rhombohedral RbRhO<sub>2</sub> [#166] by DFT (PBEsol) => softest optical mode frequency at q = 0 (negative if unstable) 99.98 1/cm, Tr(κ<sub>L</sub>)/3 at 300 K 25.54 W/m-K, in-plane (⊥ c) lattice thermal conductivity at 300 K 34.25 W/m-K, κ<sub>L</sub> along the c axis at 300 K 8.129 W/m-K, lattice thermal conductivity (κ<sub>xx</sub> + κ<sub>yy</sub> + κ<sub>zz</sub>)/3 at 300 K with one isotope per element 26.09 W/m-K, average high-frequency dielectric constant 7.194
hexagonal lithium peroxide, biaxially strained by +2% in the (11-20) plane by hybrid DFT (HSE06) => theoretical VBM–CBM gap 4.30 eV [experimental value: unstrained LiO (P63/mmc): optical gap 3.0 eV (powder, 295 K, UV/Vis diffuse reflectance)]
orthorhombic BaSr<sub>2</sub>O<sub>3</sub> [#71] by AM05 => volume 18.4 Å³/atom
Hg3S2Te [P3m1] by DFT (PBEsol) => softest optical mode frequency at q = 0 (negative if unstable) 16.24 1/cm
tetragonal tungsten digermanide (WGe<sub>2</sub>) [#139], biaxially strained by +2% in the (001) plane by vdW-DF (remark: without LO-TO splitting) => highest phonon wavenumber at q = 0 (without LO–TO splitting) 254 1/cm
MnCo3Ga4 [P4/mmm] by PBEsol+DMFT => maximum long-time d-shell magnetic moment in the paramagnetic phase 2.747 Bohr magnetons, largest instantaneous d-electron local moment 3.117 Bohr magnetons
cubic LuCu<sub>4</sub>In [#216] by LAK => average DOS within approximately ±0.2 eV of the Fermi level 0.100 states/eV per atom
monoclinic lithium hexafluorotantalate (LiTaF<sub>6</sub>) [#12] by PET-MAD-S 1.6 (machine-learned potential) => volume 13.9 Å³/atom
half-Heusler TiNiSn [F-43m] by PET-OMAD-S (machine-learned potential) => polycrystalline longitudinal sound velocity 5.410 km/s, S-wave velocity of the polycrystalline material 3.044 km/s, Debye characteristic temperature from elastic data 393.3 K [experimental value: Debye temperature 417 K (calorimetric, low-temperature specific heat)]
tetragonal Cu<sub>2</sub>GaScTe<sub>4</sub> [#82] by DFT-LDA (remark: doubtful) => harmonic mean of the directional hole effective masses 1.108 m0
monoclinic BaAu<sub>2</sub>SiTe<sub>3</sub>Se [#8] by DFT-LDA => theoretical VBM–CBM gap 0.28 eV
tetragonal In<sub>2</sub>AlGaS<sub>4</sub> [#121] by DFT-LDA => volume 21.3 Å³/atom
cubic Sc<sub>6</sub>TaVO<sub>2</sub> [#225] by DFT-LDA => magnetic moment per atom 0.19 μB/atom
cubic titanium(IV) sulfide [#227] by DFT (PBEsol) => formation enthalpy -1.35 eV/atom [experimental value: TiS2 (A (low-temperature solid), P-3m1): formation enthalpy -407.1 kJ/mol (298 K)]
monoclinic Y<sub>7</sub>InO<sub>12</sub> [#6] by hybrid DFT (HSE06) => theoretical VBM–CBM gap 3.97 eV
tetragonal K<sub>2</sub>NaAsBr<sub>2</sub>Cl<sub>4</sub> [#139] by hybrid DFT (HSE06) (remark: doubtful) => harmonic mean of the directional hole effective masses 2.257 m0